CoTe2 (cobalt ditelluride) (C2/m)
functional: r²SCAN
volume: 21.9 Å3/atom
measured: CoTe2 (Pnnm): volume = 21.60 Å³/atom (diffraction)

CsNaPb2Br6 (R3), V_Br⁰ (site 2 of 2), 30-atom cell
functional: HSE06
computed largest energy gap near the Fermi level: 1.924 eV
computed energy gap between occupied and unoccupied states: 1.144 eV
net spin magnetic moment per cell: 1 μB
largest on-site spin moment: 0.291 μB

Ta4V5WC5 (P3m1), B_C (site 1 of 5), 20% B
functional: HSEsol
density of electronic states g(E) within roughly 0.4 eV on either side of the Fermi level: 0.302 states/eV per atom

AgIn2Te3I (Cm)
functional: HLE17
computed largest energy gap near the Fermi level: 0.976 eV
computed energy gap between occupied and unoccupied states: 0.976 eV

In3PAs2 (P-3m1), (10-10) surface plane, 13.7 Å film
functional: HISS
density of electronic states g(E) within roughly 0.2 eV on either side of the Fermi level: 0.352 states/eV per atom

Mn8Si (I4/mmm), Si_Mn⁰ (next to 11 Mn and 1 Si), 27-atom cell
functional: BEEF-vdW
remark: doubtful
spin polarization near EF: -1.88 %

Ti4AuC2Sb (P-6m2), Au_Sb⁰, 32-atom cell, from the pure elements
functional: HSE06
remark: doubtful: it includes the strain energy of another functional's geometry
formation energy E_f: -0.65 eV

BaPdIn (C2/m), (010) surface plane, 4.7 Å film
functional: PBEsol
work function Φ: 3.17 eV